Computed values

vdW-DF-cx gives KV4O10 (space group Cmcm) a spin moment of V of 0.00 μB. DFT-PBE gives V (space group Im-3m) a spin moment of V of 0.00 μB. PBE+D3 gives O18 Pb2 Se5 V3 (space group Pnma) (remark: D3 may have made this false) a spin moment of V of 0.65 μB. r²SCAN+D3 predicts that C40 vanadium disilicide (space group P6_422) has a spin moment of V of 0.16 μB. r²SCAN+D4 predicts that L21 Ru2VGe has a spin moment of V of 1.04 μB. B3LYP predicts that O18 Se5 Sr2 V3 (space group Pnma) has a spin moment of V of 0.70 μB. rev-vdW-DF2 predicts that VCl3 (vanadium(III) chloride) (space group R-3) has a spin moment of V of 1.70 μB. rev-vdW-DF2 gives V5Si3 (space group I4/mcm) a spin moment of V of 0.00 μB. r²SCAN+D3 predicts that D022 VNi3 has a spin moment of V of 0.00 μB and a spin moment of Ni of 0.00 μB. rev-vdW-DF2 gives Ga1 S8 V4 (space group F-43m) a spin moment of V of 0.18 μB. Experimentally, Ga1 S8 V4 (R3m) has an ordered moment of 0.3 μB (for V, the larger of two sites' moments, at 1.5 K, by neutron diffraction, on a powder). DFT-r2SCAN gives Ge3 V5 (space group I4/mcm) a spin moment of V of 1.05 μB. LAK gives CdI2-type VCl2 (space group P-3m1) a spin moment of V of 2.50 μB. optB86b-vdW predicts that D022 vanadium trialuminide has a spin moment of V of 0.00 μB. HSE06+D3 gives A15 V3Ge (space group Pm-3n) a spin moment of V of 1.27 μB. PBE+D3 gives V6O13 (space group C2/m) a spin moment of V of 0.72 μB and a spin moment of O of 0.11 μB. DFT-PBE predicts that Magnéli phase V5O9 (space group P-1) has a spin moment of V of 1.24 μB. PBE+D3 predicts that rock-salt VN (space group Fm-3m) has a spin moment of V of 0.00 μB. HSE06+D3 gives NaVSi2O6 (space group C2/c) a spin moment of V of 1.50 μB. vdW-DF2 predicts that corundum-type vanadium(III) oxide has a spin moment of V of 1.28 μB. In the lab, it shows an ordered moment of 1.2 μB (for V). HSEsol predicts that Na1 O4 V2 (space group C2/c) has a spin moment of V of 1.14 μB. PBE0 predicts that Ru2 Si1 V1 (space group Fm-3m) has a spin moment of V of 1.04 μB. MS2 predicts that C15 HfV2 has a spin moment of V of 0.47 μB. r²SCAN+D3 gives A15 trivanadium silicide a spin moment of V of 0.18 μB. vdW-DF-cx gives Al1 S8 V4 (space group F-43m) a spin moment of V of 0.15 μB. PBE+U predicts that rocksalt vanadium monoxide (space group Fm-3m) has a spin moment of V of 2.19 μB. DFT-r2SCAN gives calcite-type vanadium borate (space group R-3c) a spin moment of V of 1.59 μB. PBE0 predicts that Au2 V1 (space group Cmcm) has a spin moment of V of 2.44 μB. HSE06+D3 predicts that Heusler Ni2VSn (space group Fm-3m) has a spin moment of V of 1.98 μB. DFT-HSE06 gives BaV6O11 (space group P63/mmc) a spin moment of V of 1.53 μB.